r²SCAN+rVV10 run on trigonal Cl1 Fe1 H1 O1 in P-3m1, trigonal finished: maximum atomic magnetic moment μ_max = 3.47 μB, saturation magnetic polarisation J_s = 0.00 T, energetic preference for ferromagnetism over the lowest-lying alternative ordering = 0.0 meV per magnetic atom
r²SCAN+U+rVV10 run on rhombohedral Cl6 Mn1 Pd1 in R-3, rhombohedral finished: maximum atomic magnetic moment μ_max = 4.38 μB, saturation magnetic polarisation J_s = 0.00 T, energetic preference for ferromagnetism over the lowest-lying alternative ordering = -15 meV per magnetic atom
DFT (r2SCAN) run on NiZr2N2 in I4/mmm (remark: the magnetic order is undecided) finished: maximum atomic magnetic moment μ_max = 1.06 μB, saturation magnetic polarisation J_s = 0.05 T, absolute spin polarisation at the Fermi level = 19 %, energetic preference for ferromagnetism over the lowest-lying alternative ordering = -1 meV per magnetic atom
r²SCAN+rVV10 run on double perovskite Cs2LiGdCl6 (remark: the magnetic order is undecided) finished: maximum atomic magnetic moment μ_max = 6.94 μB, saturation magnetic polarisation J_s = 0.29 T, energetic preference for ferromagnetism over the lowest-lying alternative ordering = 0.0 meV per magnetic atom
DFT-PBE run on tetragonal As2 Np1 Rh2 in P4/nmm, tetragonal finished: maximum atomic magnetic moment μ_max = 3.68 μB, saturation magnetic polarisation J_s = 0.00 T, absolute spin polarisation at the Fermi level = 0.0 %, energetic preference for ferromagnetism over the lowest-lying alternative ordering = -43 meV per magnetic atom
r²SCAN+rVV10 run on orthorhombic Fe1 I4 K1 in I222, orthorhombic finished: maximum atomic magnetic moment μ_max = 3.71 μB, saturation magnetic polarisation J_s = 0.00 T, energetic preference for ferromagnetism over the lowest-lying alternative ordering = -1 meV per magnetic atom
r²SCAN+U run on FeRuO4 in I41md finished: maximum atomic magnetic moment μ_max = 3.89 μB, saturation magnetic polarisation J_s = 0.00 T
DFT-PBE run on cubic Fe2 Mg1 in Fd-3m, cubic finished: maximum atomic magnetic moment μ_max = 1.92 μB, saturation magnetic polarisation J_s = 1.04 T, absolute spin polarisation at the Fermi level = 21 %, energetic preference for ferromagnetism over the lowest-lying alternative ordering = 10 meV per magnetic atom
DFT (r2SCAN) run on monoclinic Cl6 Cr1 Ti1 Tl2 in C2, monoclinic finished: maximum atomic magnetic moment μ_max = 3.35 μB, saturation magnetic polarisation J_s = 0.00 T
r²SCAN+U+rVV10 run on orthorhombic iron tribromide in Pnnm, orthorhombic finished: maximum atomic magnetic moment μ_max = 3.96 μB, saturation magnetic polarisation J_s = 0.00 T, energetic preference for ferromagnetism over the lowest-lying alternative ordering = -85 meV per magnetic atom; vs experiment: FeBr3 (R-3): ordered moment = 4.9 μB (single crystal, for Fe, 4.8 K, single-crystal neutron diffraction)
DFT (r2SCAN) run on hexagonal Ag1 Gd1 Sn1 in P63mc, hexagonal finished: maximum atomic magnetic moment μ_max = 7.15 μB, saturation magnetic polarisation J_s = 0.00 T, absolute spin polarisation at the Fermi level = 0.0 %, energetic preference for ferromagnetism over the lowest-lying alternative ordering = -15 meV per magnetic atom; vs experiment: ordered moment = 7.2 μB (polycrystal, for Gd, 4 K, neutron powder diffraction)
r²SCAN+rVV10 run on triclinic Bi2 F3 Mn1 O3 in P-1, triclinic (remark: the magnetic order is undecided) finished: maximum atomic magnetic moment μ_max = 3.41 μB, saturation magnetic polarisation J_s = 0.39 T, energetic preference for ferromagnetism over the lowest-lying alternative ordering = 0.0 meV per magnetic atom
hybrid DFT (HSE06) run on rhombohedral nickel(III) fluoride in R-3, rhombohedral finished: maximum atomic magnetic moment μ_max = 1.74 μB, saturation magnetic polarisation J_s = 0.26 T, energetic preference for ferromagnetism over the lowest-lying alternative ordering = 4 meV per magnetic atom
r²SCAN+rVV10 run on monoclinic Cl8 Re1 Tc1 in Pc, monoclinic finished: maximum atomic magnetic moment μ_max = 1.62 μB, saturation magnetic polarisation J_s = 0.00 T
r²SCAN+U run on monoclinic Co9 O10 in P2, monoclinic finished: maximum atomic magnetic moment μ_max = 2.70 μB, saturation magnetic polarisation J_s = 0.00 T, energetic preference for ferromagnetism over the lowest-lying alternative ordering = -107 meV per magnetic atom
r²SCAN+rVV10 run on U3Sb2As3 in I4/mmm finished: maximum atomic magnetic moment μ_max = 2.24 μB, absolute spin polarisation at the Fermi level = 55 %
r²SCAN+U+rVV10 run on hexagonal vanadium(II) oxide in P63/mmc, hexagonal finished: maximum atomic magnetic moment μ_max = 2.10 μB, saturation magnetic polarisation J_s = 0.00 T, energetic preference for ferromagnetism over the lowest-lying alternative ordering = -528 meV per magnetic atom
DFT (r2SCAN) run on monoclinic Ag1 Fe2 Li1 Te4 in Pm, monoclinic finished: maximum atomic magnetic moment μ_max = 3.45 μB, saturation magnetic polarisation J_s = 0.00 T, energetic preference for ferromagnetism over the lowest-lying alternative ordering = -383 meV per magnetic atom
DFT (r2SCAN) run on cubic double perovskite Ba2MgOsO6 finished: maximum atomic magnetic moment μ_max = 0.89 μB, saturation magnetic polarisation J_s = 0.18 T, absolute spin polarisation at the Fermi level = 100 %, energetic preference for ferromagnetism over the lowest-lying alternative ordering = 17 meV per magnetic atom
DFT (r2SCAN) run on triclinic Cs9 Ni8 O17 in P-1, triclinic (remark: the magnetic order is undecided) finished: maximum atomic magnetic moment μ_max = 0.67 μB, saturation magnetic polarisation J_s = 0.12 T
DFT (r2SCAN) run on tetragonal La2 Ni2 O5 in I4/mmm, tetragonal finished: maximum atomic magnetic moment μ_max = 1.04 μB, saturation magnetic polarisation J_s = 0.00 T, absolute spin polarisation at the Fermi level = 0.0 %, energetic preference for ferromagnetism over the lowest-lying alternative ordering = -64 meV per magnetic atom
DFT (r2SCAN) run on orthorhombic F6 Mn1 Rb1 Sc1 in Ima2, orthorhombic finished: maximum atomic magnetic moment μ_max = 4.23 μB, saturation magnetic polarisation J_s = 0.00 T, energetic preference for ferromagnetism over the lowest-lying alternative ordering = -11 meV per magnetic atom
DFT (r2SCAN) run on FeV2Se4 in Cm finished: maximum atomic magnetic moment μ_max = 3.47 μB, saturation magnetic polarisation J_s = 0.00 T
r²SCAN+U run on trigonal F6 V1 Zr1 in P-31m, trigonal finished: maximum atomic magnetic moment μ_max = 2.29 μB, saturation magnetic polarisation J_s = 0.00 T, energetic preference for ferromagnetism over the lowest-lying alternative ordering = -1.2 meV per magnetic atom